First-principles data

When 4H-Ge is calculated with GFN1-xTB (tight binding), the V/N is 24.4 Å^3/atom. Experimentally, Ge (Fd-3m) has a volume of 22.64 Å³/atom (298 K, diffraction).
When MnZn (space group Pm-3m) is calculated with HSEsol, the largest atomic spin magnetic moment is 3.957 Bohr magnetons. Experiment gives Mn0.50Zn0.50 (alloy, β1, CsCl type, Pm-3m) an ordered moment of 3.4 μB (for Mn, canted, total Mn moment, neutron diffraction).
When an ultrathin sheet of WMo2SnTe8 (in-plane uniaxial ε = +2.25%, ⊥ shortest lattice translation) is calculated with PBE+D3(BJ), the D(E) averaged from about 0.2 eV below to about 0.2 eV above EF is 0.526 states/eV per atom, the strain energy per atom is 3.373 meV atom⁻¹ and the uniaxial membrane stress (negative in compression) is 2.636 N/m.
We ran PBEsol+SOC on cubic TaC and found that its D(E) averaged from about 0.2 eV below to about 0.2 eV above EF is 0.324 states/eV per atom and its average band velocity magnitude at EF is 9.286 10⁵ m/s.
When cubic double perovskite MgSr2TeO6 is calculated with DFT-PBEsol, the V/N is 12.4 Å^3/atom.
When zinc-blende BeSe (+1% [110] uniaxial strain) is calculated with GW (G0W0 from PBEsol), the calculated lowest direct bandgap is 5.642 eV. As measured, unstrained BeSe (zincblende, F-43m) has a smallest direct gap of 5.5 eV (direct gap at zone centre).
We ran DFT-PBE on ordered Si0.5Ge0.5 (space group Pmma) (-3% (010) biaxial strain) (remark: without LO-TO splitting) and found that its highest optical phonon frequency at Γ is 507 cm^-1. Experiment gives Si0.5Ge0.5 (diamond-type random alloy, Fd-3m) a highest zone-centre phonon of 490 cm⁻¹ (film, 300 K, Raman scattering).
We ran r²SCAN+D3(BJ)-ATM on beta-InSe (-4.5% (0001) biaxial strain) and found that its lowest Γ-point phonon frequency excluding acoustic modes (imaginary reported as negative) is 15.07 cm^-1.
We ran DFT-PBE on AuCu4 (space group R-3m) and found that its formation energy is 0.05 eV atom⁻¹.
We ran DFT-PBE on Co5Cu3 (space group P-6m2) and found that its D(E) averaged from about 0.2 eV below to about 0.2 eV above EF is 0.827 states/eV per atom, its DOS spin polarization near EF is -60.76 % and its largest atomic spin magnetic moment is 1.658 Bohr magnetons.
We ran DFT-PBE on an ultrathin sheet of PbS and found that its calculated energy gap is 1.67 eV.
When SbTaO4 (space group Cmmm) is calculated with CHGNet 0.3.0 (machine-learned potential), the Voigt–Reuss–Hill shear modulus is 43.75 GPa, the VRH Young's modulus is 120.3 GPa, the Poisson's ratio (Hill) is 0.375, the vL (polycrystal) is 5.467 km s⁻¹, the transverse elastic wave velocity in the polycrystal is 2.447 km s⁻¹ and the Debye temperature from elastic wave velocities is 341.9 K.